When tetragonal CaNiO2 [P4/mmm, tetragonal] is calculated with rMS-RPBEl, the density of states within about 0.2 eV of the Fermi level is 0.479 states/eV per atom, the mean Fermi velocity is 1.996 10⁵ m/s, the spin polarisation near the Fermi level is -53.16 % and the largest spin moment on one atom is 0.183 μB.

When tetragonal V4MnIr5 [P4/mmm, tetragonal] is calculated with LDA, the density of states within about 0.2 eV of the Fermi level is 1.070 states/eV per atom, the spin polarisation near the Fermi level is 1.28 % and the largest spin moment on one atom is 0.892 μB.

When NiCu [P3m1] is calculated with rSCAN, the density of states within about 0.2 eV of the Fermi level is 0.955 states/eV per atom, the mean Fermi velocity is 3.081 10⁵ m/s, the spin polarisation near the Fermi level is -66.71 % and the largest spin moment on one atom is 0.665 μB.

When Co4N [Pm-3m] (at 8 GPa) is calculated with LDA, the density of states within about 0.2 eV of the Fermi level is 1.425 states/eV per atom, the spin polarisation near the Fermi level is -71.41 % and the largest spin moment on one atom is 1.831 μB. Measurements on Co4N (Pm-3m) find an ordered moment of 1.43 μB (film, for Co, 300 K, XMCD).

We ran HSE06 on NpCuNO [P4/nmm] and found that its density of states within about 0.2 eV of the Fermi level is 0.010 states/eV per atom and its largest spin moment on one atom is 2.656 μB.

When infinite-layer LaNiO2 (under uniaxial strain of +1.6% in the [001] direction) is calculated with PBEsol, the density of states within about 0.2 eV of the Fermi level is 0.317 states/eV per atom, the mean Fermi velocity is 4.889 10⁵ m/s, the spin polarisation near the Fermi level is -9.85 % and the largest spin moment on one atom is 0.135 μB.

When orthorhombic ZrTaMo6 [Amm2, orthorhombic] is calculated with HSE06 (remark: doubtful), the density of states within about 0.2 eV of the Fermi level is 0.484 states/eV per atom.

We ran PBEsol on TaVPd [P4mm] and found that its density of states within about 0.2 eV of the Fermi level is 0.906 states/eV per atom.